Calculated properties

TaNb3 [Fm-3m], (110) surface, 4.7 Å film; PBE; density of electronic states g(E) within roughly 0.2 eV on either side of the Fermi level 1.368 states/eV per atom
MoCrC₂ [P6₃/mmc], neutral C monovacancy, pure-element reservoirs, 32-atom supercell; r²SCAN+rVV10 (remark: doubtful: it includes the strain energy of another functional's geometry); formation energy 1.16 eV
Ca₂CrReO₆ [Fm-3m]; PW91 (remark: doubtful: it includes the strain energy of another functional's geometry); ΔH_f -2.39 eV/atom
GaSe, neutral Se monovacancy in a sheet, biaxial strain ε_∥ = -0.8%, cell size 36 atoms; LDA; electron affinity (EA) 4.70 eV
C40 NbGe₂; r2SCAN; density of electronic states g(E) within roughly 0.2 eV on either side of the Fermi level 0.417 states/eV per atom
Mo2Se3Te [P3m1], neutral Mo-on-Se antisite (site 1 of 3), 24-atom cell; HSE06; computed largest spacing between adjacent energy levels near the Fermi level 0.742 eV; computed gap between the highest occupied and lowest unoccupied levels 0.742 eV; total magnetic moment per cell 2 μ_B; largest local magnetic moment (spin contribution) 2.039 μ_B [experiment: Mo2Se3Te (alloy, P63/mmc): optical gap 1.42 eV (1 layer, photoluminescence peak)]
ordered Na₀.₅Li₀.₅Cl [P4/mmm]; PET-OMat-S (machine-learned potential); maximum zone-centre vibrational frequency of the computational cell 227.8 1/cm
Mg [R-3m], neutral Mg vacancy (site 1 of 2), 27-atom cell, from the pure elements; EAM (force field); formation energy 0.93 eV
ZrTa₃C₄ [Pm-3m], neutral Ta monovacancy, pure-element reservoirs, 32-atom supercell; PBEsol; formation energy 5.15 eV
BaTaS3 [P63/mmc], (10-10) surface, 6.0 Å film; PBEsol; electron work function 2.81 eV
TiGeAs₂O [P2₁]; PBE; computed energy gap 0.39 eV
WMoSi4 [Pmmn]; PET-OMat-S (machine-learned potential); bulk modulus K 209 GPa
CoNi2Si6 [P-3m1], (10-10) surface, 13.1 Å film; LDA; electron work function 4.93 eV
(110) zincblende ZnS surface, film 11.4 angstroms in thickness; PBE+D3(BJ); surface formation energy 0.68 J m-2
HfTi2VO8 [Cmmm], neutral O vacancy (next to 1 Hf, 1 Ti and 1 V), 24-atom cell; PBEsol; mean radial displacement of the defect's first coordination shell (positive outward) 0.259 angstrom; displacement d_max of the most displaced host atom 0.343 angstrom
Ga₁₃C₂ [R-3m], neutral Ga monovacancy (next to 6 Ga), Ga-rich limit, 30-atom supercell; PBEsol; formation energy 1.82 eV
NbTi₃Si₄ [Pmmm], neutral Si monovacancy (site 2 of 2), pure-element reservoirs, 32-atom supercell; PBE (remark: doubtful: it includes the strain energy of another functional's geometry); formation energy 1.74 eV
In₃Al₃Se₄Te₂, free-standing 2D crystal; r²SCAN+rVV10; electron band mass 0.29 mₑ
IrCo₂Ni [Pmmm]; PBE (remark: not the ground state); density of electronic states g(E) within roughly 0.2 eV on either side of the Fermi level 1.560 states/eV per atom; ⟨v_F⟩ 2.365 10⁵ m/s; spin polarization P close to the Fermi level -27.11 %; largest local magnetic moment (spin contribution) 1.550 μ_B
AgAl [Pm], neutral Al-on-Ag antisite defect (site 3 of 4), Ag-rich limit, 32-atom supercell; PBEsol; formation energy 0.31 eV
(11-20) ilmenite CdSnO₃ surface [R-3], film 5.5 angstroms in thickness; PET-OMAD-S+D3(BJ) (machine-learned potential); surface formation energy 1.40 J m-2
W, Ti substitutional, on 1 of 32 sublattice sites; r2SCAN; substitution energy -0.76 eV
LiSbO₃ [R-3]; r2SCAN; ΔH_f -1.90 eV/atom
Bi2V2O7Cl [P1], far pair; r²SCAN+rVV10 (remark: doubtful: it includes the strain energy of another functional's geometry); pair interaction energy E_int (negative values indicate attraction) -0.464 eV
(010) ordered PtGe₀.₅Si₀.₅ surface [P2₁/m], film 5.5 angstroms in thickness; PBE; density of electronic states g(E) within roughly 0.2 eV on either side of the Fermi level 0.447 states/eV per atom
NiAl2 [C2/m], (100) surface, 12.6 Å film; LDA; electron work function 4.46 eV
TaSiC₂ [P6₃mc]; SevenNet-l3i5 (machine-learned potential) (remark: without LO-TO splitting); highest optical phonon frequency at Γ 752 1/cm
carobbiite (KF), (001)-oriented surface, film 8.1 angstroms in thickness; PBE0@PBE; computed direct band gap 7.753 eV [experiment: bulk KF (NaCl structure, Fm-3m): band gap 11.0 eV (approximate value)]
CoIr [P4/mmm]; r2SCAN (remark: doubtful: it includes the strain energy of another functional's geometry); ΔE_mix vs. Fm-3m Ir and Fm-3m Co 109.9 meV/atom
(001) rocksalt NiO surface, film 6.1 angstroms in thickness; PBE (remark: not the ground state); magnetic moment 0.53 μB/atom
C15 ZrV₂, Mo replacing Zr, on 1 of 8 sublattice sites; PBEsol (remark: doubtful); density of electronic states g(E) within roughly 0.4 eV on either side of the Fermi level 1.536 states/eV per atom
(100) GaB₂N₃ surface [Imm2], film 4.1 angstroms in thickness; r2SCAN; ionization energy 5.83 eV